DFT results

When the gadolinium cadmium aluminum sulfide Gd3CdAlS7 (P6_3, #173) (temperature: 300) is calculated with Boltzmann equation in the hybrid HSE06 (remark: without scattering by spins), the average lattice thermal conductivity at 300 K from the Boltzmann transport equation (HSE06) is 1.41 W/(m·K), the lattice contribution to the thermal conductivity at 300 K, minimized over direction (Boltzmann equation, HSE06 hybrid functional) is 1.22 W/(m·K) and the max/min LTC anisotropy at 300 K (DFT-HSE06 + BTE) is 1.47.
We ran Boltzmann equation in the hybrid HSE06 on MnTiO3 (R3c) (temperature: 300) (remark: without scattering by spins) and found that its average lattice thermal conductivity at 300 K from the Boltzmann transport equation (HSE06) is 6.63 W/(m·K), its lattice contribution to the thermal conductivity at 300 K, minimized over direction (Boltzmann equation, HSE06 hybrid functional) is 6.44 W/(m·K) and its max/min LTC anisotropy at 300 K (DFT-HSE06 + BTE) is 1.04.
We ran Boltzmann equation in the hybrid HSE06+D3 on ZrGeTe4 (Cmc2_1, #36) (temperature: 300) and found that its average lattice thermal conductivity at 300 K from the Boltzmann transport equation (HSE06) is 3.99 W/(m·K), its lattice contribution to the thermal conductivity at 300 K, minimized over direction (Boltzmann equation, HSE06 hybrid functional) is 1.78 W/(m·K), its max/min LTC anisotropy at 300 K (DFT-HSE06 + BTE) is 3.95, its mode-averaged relative phonon linewidth ⟨Γ/ω⟩ (HSE06 + BTE, 300 K) is 1.10 % and its ratio of coherences' conductivity κ_C to total lattice thermal conductivity at 300 K (Boltzmann equation, HSE06) is 2.00 %.
We ran Boltzmann equation in the hybrid HSE06 on FeAlO3 (R-3) (temperature: 300) (remark: without scattering by spins) and found that its average lattice thermal conductivity at 300 K from the Boltzmann transport equation (HSE06) is 15.66 W/(m·K), its lattice contribution to the thermal conductivity at 300 K, minimized over direction (Boltzmann equation, HSE06 hybrid functional) is 15.62 W/(m·K) and its max/min LTC anisotropy at 300 K (DFT-HSE06 + BTE) is 1.01.
Experimentally, GaCuTe2 (I-42d) has a thermal conductivity of 0.064 W/(cm K), or 6.4 W/(m K) (chalcopyrite). When chalcopyrite GaCuTe2 (I-42d, #122) (temperature: 300) is calculated with Boltzmann equation in the hybrid HSE06, the average lattice thermal conductivity at 300 K from the Boltzmann transport equation (HSE06) is 9.93 W/(m·K), the lattice contribution to the thermal conductivity at 300 K, minimized over direction (Boltzmann equation, HSE06 hybrid functional) is 9.76 W/(m·K), the max/min LTC anisotropy at 300 K (DFT-HSE06 + BTE) is 1.05 and the mode-averaged relative phonon linewidth ⟨Γ/ω⟩ (HSE06 + BTE, 300 K) is 1.08 %.
When orthorhombic perovskite AlScO3 (temperature: 300) is calculated with Boltzmann equation in the hybrid HSE06, the average lattice thermal conductivity at 300 K from the Boltzmann transport equation (HSE06) is 10.86 W/(m·K), the lattice contribution to the thermal conductivity at 300 K, minimized over direction (Boltzmann equation, HSE06 hybrid functional) is 10.09 W/(m·K), the max/min LTC anisotropy at 300 K (DFT-HSE06 + BTE) is 1.16, the mode-averaged relative phonon linewidth ⟨Γ/ω⟩ (HSE06 + BTE, 300 K) is 1.30 % and the ratio of coherences' conductivity κ_C to total lattice thermal conductivity at 300 K (Boltzmann equation, HSE06) is 6.22 %.
When the magnesium telluride MgTe (F-43m, #216) (temperature: 300) is calculated with Boltzmann equation in the hybrid HSE06, the average lattice thermal conductivity at 300 K from the Boltzmann transport equation (HSE06) is 17.83 W/(m·K), the lattice contribution to the thermal conductivity at 300 K, minimized over direction (Boltzmann equation, HSE06 hybrid functional) is 17.83 W/(m·K), the max/min LTC anisotropy at 300 K (DFT-HSE06 + BTE) is 1.00, the mode-averaged relative phonon linewidth ⟨Γ/ω⟩ (HSE06 + BTE, 300 K) is 0.80 % and the ratio of coherences' conductivity κ_C to total lattice thermal conductivity at 300 K (Boltzmann equation, HSE06) is 1.00 %.
When HgZnS2 (R3m) (temperature: 300) is calculated with Boltzmann equation in the hybrid HSE06+D3, the average lattice thermal conductivity at 300 K from the Boltzmann transport equation (HSE06) is 2.91 W/(m·K), the lattice contribution to the thermal conductivity at 300 K, minimized over direction (Boltzmann equation, HSE06 hybrid functional) is 2.03 W/(m·K), the max/min LTC anisotropy at 300 K (DFT-HSE06 + BTE) is 1.65, the mode-averaged relative phonon linewidth ⟨Γ/ω⟩ (HSE06 + BTE, 300 K) is 3.05 % and the ratio of coherences' conductivity κ_C to total lattice thermal conductivity at 300 K (Boltzmann equation, HSE06) is 3.23 %.
When La2TeS2 (P-3m1, #164) (temperature: 300) is calculated with Boltzmann equation in the hybrid HSE06+D3, the average lattice thermal conductivity at 300 K from the Boltzmann transport equation (HSE06) is 6.15 W/(m·K), the lattice contribution to the thermal conductivity at 300 K, minimized over direction (Boltzmann equation, HSE06 hybrid functional) is 5.67 W/(m·K), the max/min LTC anisotropy at 300 K (DFT-HSE06 + BTE) is 1.26, the mode-averaged relative phonon linewidth ⟨Γ/ω⟩ (HSE06 + BTE, 300 K) is 1.10 % and the ratio of coherences' conductivity κ_C to total lattice thermal conductivity at 300 K (Boltzmann equation, HSE06) is 1.00 %.
When the barium zinc oxide BaZn2O3 (Immm, #71) (temperature: 300) is calculated with Boltzmann equation in the hybrid HSE06, the average lattice thermal conductivity at 300 K from the Boltzmann transport equation (HSE06) is 3.85 W/(m·K), the lattice contribution to the thermal conductivity at 300 K, minimized over direction (Boltzmann equation, HSE06 hybrid functional) is 3.70 W/(m·K), the max/min LTC anisotropy at 300 K (DFT-HSE06 + BTE) is 1.10, the mode-averaged relative phonon linewidth ⟨Γ/ω⟩ (HSE06 + BTE, 300 K) is 5.07 % and the ratio of coherences' conductivity κ_C to total lattice thermal conductivity at 300 K (Boltzmann equation, HSE06) is 11.02 %.
When AgGaTe2 (I-42d) is measured, the thermal conductivity is 1.7 W/(m K) (polycrystal, 300 K). When the silver gallium telluride AgGaTe2 (I-42d, #122) (temperature: 300) is calculated with Boltzmann equation in the hybrid HSE06, the average lattice thermal conductivity at 300 K from the Boltzmann transport equation (HSE06) is 2.08 W/(m·K), the lattice contribution to the thermal conductivity at 300 K, minimized over direction (Boltzmann equation, HSE06 hybrid functional) is 2.07 W/(m·K), the max/min LTC anisotropy at 300 K (DFT-HSE06 + BTE) is 1.00 and the mode-averaged relative phonon linewidth ⟨Γ/ω⟩ (HSE06 + BTE, 300 K) is 2.58 %.
In the lab, Bi2Se3 (R-3m) shows a thermal conductivity of 2.4 W/(m K) (tetradymite, 300 K). When rhombohedral Bi2Se3 (R-3m) (temperature: 300) is calculated with Boltzmann equation in the hybrid HSE06+D3, the average lattice thermal conductivity at 300 K from the Boltzmann transport equation (HSE06) is 2.47 W/(m·K), the lattice contribution to the thermal conductivity at 300 K, minimized over direction (Boltzmann equation, HSE06 hybrid functional) is 1.34 W/(m·K), the max/min LTC anisotropy at 300 K (DFT-HSE06 + BTE) is 2.26, the mode-averaged relative phonon linewidth ⟨Γ/ω⟩ (HSE06 + BTE, 300 K) is 2.80 % and the ratio of coherences' conductivity κ_C to total lattice thermal conductivity at 300 K (Boltzmann equation, HSE06) is 6.00 %.
We ran Boltzmann equation in the hybrid HSE06 on GaAl4Sb5 (I-4) (temperature: 300) and found that its average lattice thermal conductivity at 300 K from the Boltzmann transport equation (HSE06) is 41.00 W/(m·K), its lattice contribution to the thermal conductivity at 300 K, minimized over direction (Boltzmann equation, HSE06 hybrid functional) is 39.90 W/(m·K), its max/min LTC anisotropy at 300 K (DFT-HSE06 + BTE) is 1.04, its HSE06 average phonon linewidth-to-frequency ratio at 300 K is 0.3 % and its ratio of coherences' conductivity κ_C to total lattice thermal conductivity at 300 K (Boltzmann equation, HSE06) is 0.20 %.
We ran Boltzmann equation in the hybrid HSE06 on Ga2CuAsSe2 (I-4m2, #119) (temperature: 300) and found that its average lattice thermal conductivity at 300 K from the Boltzmann transport equation (HSE06) is 8.61 W/(m·K), its lattice contribution to the thermal conductivity at 300 K, minimized over direction (Boltzmann equation, HSE06 hybrid functional) is 6.28 W/(m·K), its max/min LTC anisotropy at 300 K (DFT-HSE06 + BTE) is 1.56, its mode-averaged relative phonon linewidth ⟨Γ/ω⟩ (HSE06 + BTE, 300 K) is 1.49 % and its ratio of coherences' conductivity κ_C to total lattice thermal conductivity at 300 K (Boltzmann equation, HSE06) is 1.09 %.
We ran Boltzmann equation in the hybrid HSE06+D3 on the magnesium aluminum sulfide Mg2Al2S5 (P-3m1, #164) (temperature: 300) and found that its average lattice thermal conductivity at 300 K from the Boltzmann transport equation (HSE06) is 11.90 W/(m·K), its lattice contribution to the thermal conductivity at 300 K, minimized over direction (Boltzmann equation, HSE06 hybrid functional) is 2.19 W/(m·K), its max/min LTC anisotropy at 300 K (DFT-HSE06 + BTE) is 7.63, its mode-averaged relative phonon linewidth ⟨Γ/ω⟩ (HSE06 + BTE, 300 K) is 1.19 % and its ratio of coherences' conductivity κ_C to total lattice thermal conductivity at 300 K (Boltzmann equation, HSE06) is 1.63 %.
We ran Boltzmann equation in the hybrid HSE06 on Sr6YMn(BO3)6 (P-1) (temperature: 300) (remark: without scattering by spins) and found that its average lattice thermal conductivity at 300 K from the Boltzmann transport equation (HSE06) is 1.56 W/(m·K), its lattice contribution to the thermal conductivity at 300 K, minimized over direction (Boltzmann equation, HSE06 hybrid functional) is 1.43 W/(m·K) and its max/min LTC anisotropy at 300 K (DFT-HSE06 + BTE) is 1.20.
We ran Boltzmann equation in the hybrid HSE06 on YSc(BO3)2 (R-3) (temperature: 300) and found that its average lattice thermal conductivity at 300 K from the Boltzmann transport equation (HSE06) is 9.56 W/(m·K), its lattice contribution to the thermal conductivity at 300 K, minimized over direction (Boltzmann equation, HSE06 hybrid functional) is 8.45 W/(m·K), its max/min LTC anisotropy at 300 K (DFT-HSE06 + BTE) is 1.20, its mode-averaged relative phonon linewidth ⟨Γ/ω⟩ (HSE06 + BTE, 300 K) is 1.57 % and its ratio of coherences' conductivity κ_C to total lattice thermal conductivity at 300 K (Boltzmann equation, HSE06) is 3.34 %.
When Sc2TeS2 (Immm) (temperature: 300) is calculated with Boltzmann equation in the hybrid HSE06, the average lattice thermal conductivity at 300 K from the Boltzmann transport equation (HSE06) is 6.18 W/(m·K), the lattice contribution to the thermal conductivity at 300 K, minimized over direction (Boltzmann equation, HSE06 hybrid functional) is 4.73 W/(m·K), the max/min LTC anisotropy at 300 K (DFT-HSE06 + BTE) is 1.51, the mode-averaged relative phonon linewidth ⟨Γ/ω⟩ (HSE06 + BTE, 300 K) is 4.52 % and the ratio of coherences' conductivity κ_C to total lattice thermal conductivity at 300 K (Boltzmann equation, HSE06) is 2.62 %.
When ZnCa2AsN (Fmmm, #69) (temperature: 300, grain: 50) is calculated with Boltzmann equation in the hybrid HSE06 (remark: without scattering by electrons, k-mesh untested; metallic, and in good metals electrons carry most of the heat; the lattice part leaves out scattering by electrons, so may be too high), the average lattice thermal conductivity at 300 K from the Boltzmann transport equation (HSE06) is 2.45 W/(m·K), the lattice contribution to the thermal conductivity at 300 K, minimized over direction (Boltzmann equation, HSE06 hybrid functional) is 2.34 W/(m·K), the max/min LTC anisotropy at 300 K (DFT-HSE06 + BTE) is 1.10 and the HSE06 mean lattice thermal conductivity κ_lat at 300 K including boundary scattering in 50 nm grains is 2 W/(m·K).
As measured, CuSbS2 (Pnma) has a thermal conductivity of 1.5 W/(m K) (300 K). We ran Boltzmann equation in the hybrid HSE06+D3 on CuSbS2 (Pnma) (temperature: 300) and found that its average lattice thermal conductivity at 300 K from the Boltzmann transport equation (HSE06) is 4.29 W/(m·K), its lattice contribution to the thermal conductivity at 300 K, minimized over direction (Boltzmann equation, HSE06 hybrid functional) is 2.62 W/(m·K), its max/min LTC anisotropy at 300 K (DFT-HSE06 + BTE) is 2.32, its mode-averaged relative phonon linewidth ⟨Γ/ω⟩ (HSE06 + BTE, 300 K) is 3.40 % and its ratio of coherences' conductivity κ_C to total lattice thermal conductivity at 300 K (Boltzmann equation, HSE06) is 4.00 %.
We ran Boltzmann equation in the hybrid HSE06 on Ba2AgCoN2 (Pmmm) (temperature: 300) (remark: without scattering by spins) and found that its average lattice thermal conductivity at 300 K from the Boltzmann transport equation (HSE06) is 7.30 W/(m·K), its lattice contribution to the thermal conductivity at 300 K, minimized over direction (Boltzmann equation, HSE06 hybrid functional) is 2.58 W/(m·K) and its max/min LTC anisotropy at 300 K (DFT-HSE06 + BTE) is 5.16.
We ran Boltzmann equation in the hybrid HSE06 on BaTe2O6 (Cmcm, #63) (temperature: 300) and found that its average lattice thermal conductivity at 300 K from the Boltzmann transport equation (HSE06) is 1.48 W/(m·K), its lattice contribution to the thermal conductivity at 300 K, minimized over direction (Boltzmann equation, HSE06 hybrid functional) is 0.41 W/(m·K), its max/min LTC anisotropy at 300 K (DFT-HSE06 + BTE) is 5.29, its mode-averaged relative phonon linewidth ⟨Γ/ω⟩ (HSE06 + BTE, 300 K) is 4.81 % and its ratio of coherences' conductivity κ_C to total lattice thermal conductivity at 300 K (Boltzmann equation, HSE06) is 25.53 %.
We ran Boltzmann equation in the hybrid HSE06 on NiTiWO6 (P42nm) (temperature: 300, grain: 50) (remark: without scattering by spins) and found that its average lattice thermal conductivity at 300 K from the Boltzmann transport equation (HSE06) is 4.68 W/(m·K), its lattice contribution to the thermal conductivity at 300 K, minimized over direction (Boltzmann equation, HSE06 hybrid functional) is 4.20 W/(m·K), its max/min LTC anisotropy at 300 K (DFT-HSE06 + BTE) is 1.28 and its HSE06 mean lattice thermal conductivity κ_lat at 300 K including boundary scattering in 50 nm grains is 2.8 W/(m·K).
When InMg2SbO6 (R3, #146) (temperature: 300) is calculated with Boltzmann equation in the hybrid HSE06, the average lattice thermal conductivity at 300 K from the Boltzmann transport equation (HSE06) is 8.72 W/(m·K), the lattice contribution to the thermal conductivity at 300 K, minimized over direction (Boltzmann equation, HSE06 hybrid functional) is 8.42 W/(m·K), the max/min LTC anisotropy at 300 K (DFT-HSE06 + BTE) is 1.05, the HSE06 average phonon linewidth-to-frequency ratio at 300 K is 1.5 % and the HSE06 coherence fraction κ_C/(κ_P + κ_C) at 300 K is 3.55 %.
When YbSe2 (I4/mcm) (temperature: 300) is calculated with Boltzmann equation in the hybrid HSE06, the average lattice thermal conductivity at 300 K from the Boltzmann transport equation (HSE06) is 2.53 W/(m·K), the lattice contribution to the thermal conductivity at 300 K, minimized over direction (Boltzmann equation, HSE06 hybrid functional) is 2.33 W/(m·K), the max/min LTC anisotropy at 300 K (DFT-HSE06 + BTE) is 1.13, the mode-averaged relative phonon linewidth ⟨Γ/ω⟩ (HSE06 + BTE, 300 K) is 2.49 % and the ratio of coherences' conductivity κ_C to total lattice thermal conductivity at 300 K (Boltzmann equation, HSE06) is 4.30 %.
We ran Boltzmann equation in the hybrid HSE06 on β-Mg3As2 (temperature: 300) and found that its average lattice thermal conductivity at 300 K from the Boltzmann transport equation (HSE06) is 1.92 W/(m·K), its lattice contribution to the thermal conductivity at 300 K, minimized over direction (Boltzmann equation, HSE06 hybrid functional) is 1.83 W/(m·K), its max/min LTC anisotropy at 300 K (DFT-HSE06 + BTE) is 1.15, its mode-averaged relative phonon linewidth ⟨Γ/ω⟩ (HSE06 + BTE, 300 K) is 4.94 % and its ratio of coherences' conductivity κ_C to total lattice thermal conductivity at 300 K (Boltzmann equation, HSE06) is 11.11 %.
We ran Boltzmann equation in the hybrid HSE06 on MgHgSi2P4 (I-4) (temperature: 300) and found that its average lattice thermal conductivity at 300 K from the Boltzmann transport equation (HSE06) is 7.72 W/(m·K), its lattice contribution to the thermal conductivity at 300 K, minimized over direction (Boltzmann equation, HSE06 hybrid functional) is 7.54 W/(m·K), its max/min LTC anisotropy at 300 K (DFT-HSE06 + BTE) is 1.04, its mode-averaged relative phonon linewidth ⟨Γ/ω⟩ (HSE06 + BTE, 300 K) is 1.10 % and its ratio of coherences' conductivity κ_C to total lattice thermal conductivity at 300 K (Boltzmann equation, HSE06) is 1.50 %.
We ran Boltzmann equation in the hybrid HSE06+D3 on Sb2OSe2 (C2/m, #12) (temperature: 300) and found that its average lattice thermal conductivity at 300 K from the Boltzmann transport equation (HSE06) is 2.30 W/(m·K), its lattice contribution to the thermal conductivity at 300 K, minimized over direction (Boltzmann equation, HSE06 hybrid functional) is 1.04 W/(m·K), its max/min LTC anisotropy at 300 K (DFT-HSE06 + BTE) is 4.46, its mode-averaged relative phonon linewidth ⟨Γ/ω⟩ (HSE06 + BTE, 300 K) is 4.56 % and its ratio of coherences' conductivity κ_C to total lattice thermal conductivity at 300 K (Boltzmann equation, HSE06) is 8.93 %.
We ran Boltzmann equation in the hybrid HSE06 on MgZn2S3 (Cmc21) (temperature: 300) and found that its average lattice thermal conductivity at 300 K from the Boltzmann transport equation (HSE06) is 15.50 W/(m·K), its lattice contribution to the thermal conductivity at 300 K, minimized over direction (Boltzmann equation, HSE06 hybrid functional) is 14.42 W/(m·K), its max/min LTC anisotropy at 300 K (DFT-HSE06 + BTE) is 1.16, its mode-averaged relative phonon linewidth ⟨Γ/ω⟩ (HSE06 + BTE, 300 K) is 1.28 % and its ratio of coherences' conductivity κ_C to total lattice thermal conductivity at 300 K (Boltzmann equation, HSE06) is 0.93 %.
We ran Boltzmann equation in the hybrid HSE06+D3 on Sb2AsS2 (C2/m, #12) (temperature: 300) and found that its average lattice thermal conductivity at 300 K from the Boltzmann transport equation (HSE06) is 1.41 W/(m·K), its lattice contribution to the thermal conductivity at 300 K, minimized over direction (Boltzmann equation, HSE06 hybrid functional) is 0.72 W/(m·K), its max/min LTC anisotropy at 300 K (DFT-HSE06 + BTE) is 3.70, its mode-averaged relative phonon linewidth ⟨Γ/ω⟩ (HSE06 + BTE, 300 K) is 6.20 % and its ratio of coherences' conductivity κ_C to total lattice thermal conductivity at 300 K (Boltzmann equation, HSE06) is 13.00 %.
When MgCaGeO4 olivine (temperature: 300) is calculated with Boltzmann equation in the hybrid HSE06, the average lattice thermal conductivity at 300 K from the Boltzmann transport equation (HSE06) is 6.01 W/(m·K), the lattice contribution to the thermal conductivity at 300 K, minimized over direction (Boltzmann equation, HSE06 hybrid functional) is 4.53 W/(m·K), the max/min LTC anisotropy at 300 K (DFT-HSE06 + BTE) is 1.54, the mode-averaged relative phonon linewidth ⟨Γ/ω⟩ (HSE06 + BTE, 300 K) is 1.84 % and the ratio of coherences' conductivity κ_C to total lattice thermal conductivity at 300 K (Boltzmann equation, HSE06) is 6.36 %.
When TlAgO2 (R-3m) (temperature: 300) is calculated with Boltzmann equation in the hybrid HSE06, the average lattice thermal conductivity at 300 K from the Boltzmann transport equation (HSE06) is 8.22 W/(m·K), the lattice contribution to the thermal conductivity at 300 K, minimized over direction (Boltzmann equation, HSE06 hybrid functional) is 6.52 W/(m·K), the max/min LTC anisotropy at 300 K (DFT-HSE06 + BTE) is 1.78, the mode-averaged relative phonon linewidth ⟨Γ/ω⟩ (HSE06 + BTE, 300 K) is 2.83 % and the ratio of coherences' conductivity κ_C to total lattice thermal conductivity at 300 K (Boltzmann equation, HSE06) is 1.80 %.